Calculated properties

compound	symmetry	system	functional	remark	result	experiment
Al4PN3	P-43m, No. 215	-	r²SCAN+D3(BJ)	-	heat of formation -1.17 eV atom⁻¹	-
Ti3PtS8	R-3m, No. 166	-	GLLB-SC	-	directional harmonic mean hole mass ⟨1/mh*⟩⁻¹ 0.393 m₀	-
InGaN2	P3m1, No. 156	-	WC	-	theoretical lowest direct band-gap energy E_dir 0.237 eV	In0.5Ga0.5N (alloy, wurtzite, P63mc): band gap 1.75 eV (film, 295 K, optical absorption)
rocksalt CrN	Fm-3m, No. 225	-	HSE06	not the ground state	net magnetic moment μ 1.48 μ_B/atom	-
W3MoS8	Imm2, No. 44	under +2.25% shear between [100] and [010]	PBE+D3(BJ)	doubtful	conduction-band effective mass 0.55 m₀	-
antifluorite Mg2Ge	Fm-3m	at 0.5 GPa	PBE	-	mean atomic volume 21.8 A^3/atom	-
Mg16HoCo12	I-43m, No. 217	-	PBE	-	cell parameter a 9.784 Å	-
RuAl	R-3m, No. 166	-	PBE	doubtful: it includes the strain energy of another functional's geometry	heat of formation -0.32 eV atom⁻¹	RuAl (Pm-3m): formation enthalpy -120 kJ/mol
In2AlP2As	P3m1, No. 156	(0001) in-plane biaxial strain of +3%, no out-of-plane cell relaxation	SevenNet-0 (machine-learned potential)	-	ΔE vs. the undeformed cell 18.84 meV/atom; mean in-plane stress (negative in compression) 3.733 GPa	-
TaAg3	Pm-3m	+3% uniaxial strain along [111]	AM05	-	theoretical band-gap energy 0.00 eV	-
SnSi3	P-3m1, No. 164	(10-10) in-plane biaxial strain of -0.5%	PET-OMat-S (machine-learned potential)	-	lowest optical phonon frequency at Γ (imaginary shown as negative) 47.43 cm⁻¹	-
Bi3SbSTe5	P1, No. 1	-	PBE+D3(BJ)	doubtful: it relaxed to a cell whose proportions differ from the given one's by over 8%	heat of formation -0.22 eV atom⁻¹	-
MnFeAl12	Amm2, No. 38	-	PBE	-	largest on-site spin moment 0.000 μB	-
FeB-type HfSi	-	uniaxial strain ε = +2% along [100]	LAK	-	DOS near EF (about ±0.2 eV) 0.204 states/eV per atom	-
Mg3In2GeO8	Cm, No. 8	-	SevenNet-0 (machine-learned potential)	-	Hill-averaged shear modulus GH 52.21 GPa; Hill Young's modulus EH 138.4 GPa; Hill-averaged Poisson ratio 0.326; longitudinal wave velocity of the polycrystalline aggregate 6.413 km s⁻¹; transverse acoustic velocity vT in polycrystalline form 3.259 km s⁻¹; Debye temperature (elastic) 473.1 K	-
Sc2Ge2Se5	P-3m1, No. 164	-	PBE+D2	-	conduction-band effective mass 0.24 m₀	-